BaSrOS [P4/mmm]
functional: LDA
volume: 23.9 Å³ per atom

1T-hafnium(IV) selenide
functional: HSE06@PBE
calculated band gap: 1.03 eV
measured: band gap = 1.13 eV (CdI2 type, indirect, optical absorption)

chalcopyrite CuGaS2 [I-42d]
functional: GGA-PBEsol
bulk modulus: 89 GPa
measured: bulk modulus = 97 GPa

PbGeO2 [Cm]
functional: rev-vdW-DF2
remark: doubtful
hole mass (harmonic mean over directions): 2.242 m_e